| compound | symmetry | case | measured | method | remark | result |
|---|---|---|---|---|---|---|
| BaNiO5Tb2 | Immm, No. 71 | - | - | r2SCAN+U | - | one-dimensional r.m.s. amplitude of vibration of barium atoms at 0 K 0.039 Å; one-dimensional r.m.s. amplitude of vibration of terbium atoms at 0 K 0.029 Å; one-dimensional r.m.s. amplitude of vibration of nickel atoms at 0 K 0.040 Å; one-dimensional r.m.s. amplitude of vibration of oxygen atoms at 0 K 0.059 Å |
| ClLiO3S | C2/m, No. 12 | - | - | r2SCAN+rVV10 | - | highest lattice vibrational frequency 1370 cm^-1; highest Γ-point LO phonon wavenumber 1370 cm^-1; average phonon wavenumber 451 cm^-1; Debye temp. (from avg. phonon frequency) 866 K; largest gap in the vibrational density of states (VDOS) 409 cm^-1; zero-point vibrational energy 84.0 meV atom⁻¹ |
| ordered Sr0.5Ca0.5AlSiN3 | P1, No. 1 | evaluated at temperature T = 300 K | - | DFT-r2SCAN | - | cubic anharmonic force as a percentage of the harmonic force at classical thermal displacements 13; Γ_4ph as a percentage of Γ_total for heat-carrying phonons 6; 100 × κC/(κP + κC) 3 |
| BaO6V2 | C222, No. 21 | - | - | DFT-r2SCAN | - | NLO coefficient d_powder 0.39 pm/V; maximum SHG coefficient d for parallel pump and harmonic polarizations 0.53 pm/V; Miller's rule coefficient Δ 0.022 pm/V |
| bilayer ruthenate Ca3O7Ru2 | - | - | Debye temperature = 437 K (calorimetric, from the low-temperature T^3 heat capacity coefficient) | DFT-r2SCAN | - | average phonon wavenumber 321 cm^-1; Debye temp. (from avg. phonon frequency) 616 K; largest gap in the vibrational density of states (VDOS) 0 cm^-1; zero-point vibrational energy 59.7 meV atom⁻¹; specific heat capacity at constant volume cV (T = 298 K) 0.555 kJ/(kg K) |
| PbTe | P6_3/mmc, No. 194 | electrons | - | HSE06 + spin-orbit coupling | - | S (600 K, doping 1e+18 cm⁻³) 3 μV K⁻¹; S (600 K, doping 1e+19 cm⁻³) -7 μV K⁻¹; S (600 K, doping 1e+20 cm⁻³) -59 μV K⁻¹ |
| AlCrRhO6 | P42nm | at 300 K | - | DFT-r2SCAN | - | 50% quantile of the κL-weighted phonon frequency distribution 96 cm^-1; 90% quantile of the κL-weighted phonon frequency distribution 218 cm^-1 |
| chalcopyrite As2CdSi | I-42d, No. 122 | - | - | HSE06 + spin-orbit coupling | - | intrinsic a-axis conductivity normalised by the relaxation time τ at 900 K 0.00047 ×10¹⁸ per Ω m s; ratio of c-axis electrical conductivity to relaxation time at 900 K without doping 0.00050 ×10¹⁸ per Ω m s |
| Cd3P3Pr | P6_3/mmc, No. 194 | evaluated at temperature T = 300 K | - | DFT-r2SCAN | - | 50% quantile of the κL-weighted phonon frequency distribution 50 cm^-1; 90% quantile of the κL-weighted phonon frequency distribution 113 cm^-1 |
| SeTe | P1, No. 1 | - | - | r2SCAN+rVV10 and r2SCAN | - | αe 0.146; stabilisation energy of the electron polaron 2.1 meV; electron effective mass including polaronic renormalisation 0.13 mₑ; mean longitudinal optical phonon energy 15 meV |
| MgPdAu2 | P4/mmm | - | - | DFT-r2SCAN | - | TCR at 300 K 0.35 % per K; ρ(77 K) 0.94 μΩ-cm; ρ_wire (8 nm, 300 K, best of three axes) 22 μΩ-cm; current-weighted average electron MFP ⟨ℓ⟩ at 300 K 37 nm; transport relaxation time τtr (Drude model, 300 K) 32 fs; electronic thermal conductivity from the Wiedemann–Franz law at 300 K 150 W/m-K |
| CHf4N3 | Pm-3m, No. 221 | - | - | DFT-r2SCAN | without LO-TO splitting | top zone-centre optical mode 573 cm^-1 |